Simulation summary

revTPSS run on Si5GeN8 (space group I-4) (remark: doubtful: it includes the strain energy of another functional's geometry) finished: formation energy referenced to the I-43d phases of Si3N4 and Ge3N4 = 3.646 meV per atom
PBEsol run on HfTaC2 (space group #123), neutral V_C (next to 4 Hf and 2 Ta), supercell of 32 atoms finished: density of states within about 0.4 eV of the Fermi energy = 0.267 states/eV per atom
PBE run on MnP-type NiSi finished: cell volume per atom = 12.2 Å^3/atom; vs observed: volume 12.10 Å³/atom (diffraction)
PBE run on ordered Si0.5Ge0.4Sn0.1 (space group #44) finished: heat of formation = 0.06 eV/atom
rev-vdW-DF2 run on InAlSeTe (space group #156), Sb_Se (next to 3 Al), doped with 25% antimony finished: lattice constant a = 4.104 angstrom, lattice constant c = 16.98 angstrom, average distance from the impurity site to the 3 nearest atoms = 2.659 angstrom, per-atom volume change ΔV/V0 = 1.511 %
PBE run on Sn2Ge2SSe3 (space group #160), neutral S_Sn (next to 3 Se), 32-atom host supercell, chemical potentials taken from the elemental phases finished: formation enthalpy = 1.85 eV
WC run on Ni6InAs (space group P4/mmm) finished: density of states within about 0.4 eV of the Fermi energy = 0.784 states/eV per atom
HSE06 run on HfS2, I_S in a sheet, substituted fraction x = 1/24 finished: calculated largest energy gap near the Fermi level = 1.776 eV, calculated energy gap between occupied and unoccupied states = 0.069 eV, total spin moment ms of the cell = 1 μ_B, largest single-site spin moment (m_max) = 0.059 μ_B
optB86b-vdW run on CuAu-type LiBi(110), 9.4 Å thick film (remark: doubtful: it includes the strain energy of another functional's geometry) finished: surface energy = 0.55 J/m²
SevenNet-l3i5 (machine-learned potential) run on TiSiO4 (space group #216), neutral Ti_i, 24-atom host supercell, chemical potentials taken from the elemental phases finished: formation enthalpy = 1.70 eV
PBEsol run on VCoNiSi3 (space group #160), Ru_Co, doped with 25% ruthenium finished: lattice constant a = 3.802 angstrom, lattice constant c = 19.01 angstrom, average distance from the impurity site to the 8 nearest atoms = 2.400 angstrom, per-atom volume change ΔV/V0 = 2.559 %
rigid-ion Morse (force field) run on α-quartz GeO2(0001) (space group #152), 9.6 Å thick film finished: surface energy = 1.22 J/m²